Computed values

1. zinc-blende BP [#216], -0.5% uniaxial strain along [111]: PBE+D3(BJ) ε(0) 9.3 [observed: unstrained BP (F-43m): static permittivity = 11]
2. NbTaO5 [#26], +2.4% biaxial strain in the (010) plane, other dimensions held: PBEsol ε(0) 16.1
3. Cs2LiGaH4F2 [C2/m], +2% uniaxial strain along [001]: PBEsol ε(0) 9.5
4. In2GaAlO6 [R3]: PBEsol ε(0) 13.8
5. NaBr [#216]: PBEsol ε(0) 3.9 [observed: NaBr (Fm-3m): static permittivity = 5.99 (bulk)]
6. KLi2BN2 [I4/mmm]: LDA ε(0) 11.1
7. Hf2GeSiO8 [#65]: PBEsol ε(0) 20.9
8. Be2TeS [#115]: PBE ε(0) 8.5
9. YGaN2 [#156]: PBE (remark: doubtful) ε(0) 15.1
10. Al2PAs [#156], +0.5% uniaxial strain along [11-20]: LDA ε(0) 11.0
11. wurtzite AlN [#186], -0.8% biaxial strain in the (10-10) plane: LDA ε(0) 8.3 [observed: unstrained AlN (P63mc): static permittivity = 9.1 (zero frequency)]
12. rock-salt TlCl: PBEsol (remark: doubtful) ε(0) 18.3 [observed: TlCl (cubic, Pm-3m): static permittivity = 31.9 (at 2 MHz)]
13. ZrO2 [P42/nmc], at 1.5 GPa: LDA ε(0) 37.9 [observed: ZrO2 (tetragonal, P42/nmc) at ambient pressure: static permittivity = 26 (ceramic, 298 K, at 100 kHz)]
14. InScN2 [#123]: PBEsol (remark: doubtful) ε(0) 62.4
15. ZnZrO3 [R3c]: PBE ε(0) 40.6
16. ceria (CeO2) [Fm-3m]: LDA ε(0) 26.7 [observed: static permittivity = 26 (cubic)]
17. Be4Se3S [#215]: PBE ε(0) 7.7
18. ferroelectric NaNO2, +3% shear strain between [001] and [100]: PBEsol ε(0) 5.0 [observed: unstrained NaNO2 (Imm2): static permittivity = 8]
19. Ga4AsP3 [#215]: PBE (remark: doubtful) ε(0) 13.8
20. Ba2CaTeO6 [Fm-3m], at 3 GPa: PBE ε(0) 19.6
21. AlGaN2 [#156], -1% biaxial strain in the (0001) plane: PBEsol ε(0) 9.2
22. K2ClI [#123]: r2SCAN ε(0) 9.7
23. ScGaO3 [#160]: PBEsol ε(0) 36.0
24. defect chalcopyrite CdGa2Te4 [I-4]: PBE (remark: doubtful) ε(0) 13.2